As measured, Si2N2O (Cmc21) has a volume of 11.76 Å³/atom (diffraction). According to DFT-LDA, orthorhombic disilicon dinitride oxide (Cmc21) has an atomic volume of 12 Å3/atom.

At the DFT (PBE) level, trigonal Cd2SrAs2 (P-3m1) shows an atomic volume of 27 Å3/atom.